Computed values

| crystal | space group | case | method | remark | result | measured |
|---|---|---|---|---|---|---|
| KSiF$_{5}$ | #8 | - | DFT-HSE06 | - | calculated E$_{g}$^dir 7.93 eV | - |
| Ta$_{2}$Co$_{2}$GaAs | #122 | - | DFT-r2SCAN | - | ρ$_{calc}$ 11.41 g/cm³; energy above the convex hull of competing phases 2 meV atom⁻¹; E$_{coh}$ per atom 5.64 eV per atom | - |
| Ca3Lu2Ge3O12 | Ia-3d | - | DFT-HSE06 | - | calculated E$_{g}$^dir 5.16 eV | - |
| As$_{2}$P$_{9}$ | #15 | - | vdW-DF3-opt2 | - | ρ$_{calc}$ 2.89 g/cm³; energy above the convex hull of competing phases 30 meV atom⁻¹ | - |
| RhPd3In3Ga | P4/nmm | (100) surface | DFT-r2SCAN | - | E$_{surf}$ 0.91 J m⁻² | - |
| SrAl$_{2}$C$_{2}$ | #62 | - | DFT-r2SCAN | - | E$_{f}$ -0.14 eV per atom | - |
| CoSO4 | Cmcm | - | r2SCAN+U | - | E$_{f}$ -1.55 eV per atom | formation enthalpy -888 kJ/mol (powder, 298.15 K, calorimetry) |
| Li$_{3}$LuN$_{2}$ | #206 | - | DFT-r2SCAN | - | net magnetization 0.00 μB per atom | - |
| Zn$_{3}$CoSe$_{4}$ | #115 | (001) slab | DFT-r2SCAN | - | E$_{surf}$ 0.60 J m⁻² | - |
| SnGeO$_{4}$ | #13 | - | DFT-r2SCAN | - | E$_{f}$ -1.81 eV per atom | - |
| LiAlC | #216 | - | DFT-r2SCAN | - | r2SCAN electronic dielectric constant 6.68 | - |
| Fe$_{26}$Pt$_{3}$ | #139 | - | DFT-r2SCAN | the magnetic order is undecided | maximum on-site magnetic moment 3.11 μ_B; J$_{s}$ 2.33 T; abs((N_↑ − N_↓)/(N_↑ + N_↓)) at E$_{F}$ 62 %; E(lowest non-FM order) − E(FM) 1 meV per magnetic atom | - |
| Zr$_{3}$WC$_{4}$ | #194 | - | DFT-r2SCAN | - | volume 12.2 Å^3/atom | - |
| RbBa$_{2}$Sr$_{2}$Ca$_{2}$H$_{5}$S$_{4}$ | #68 | site: Sr | an estimate of Ce³⁺'s light (r2SCAN+U ΔSCF and a learned potential's force constants, scaled to measurement) | - | estimated Ce³⁺ 5d–4f photoluminescence (PL) energy 2.75 eV | - |
| Lu$_{2}$WO$_{6}$ | #13 | - | r2SCANh | - | E$_{f}$ -3.28 eV per atom | - |
| Ba$_{23}$Sr$_{6}$BeO$_{30}$ | #1 | - | PBE0 | - | E$_{f}$ -2.60 eV per atom | - |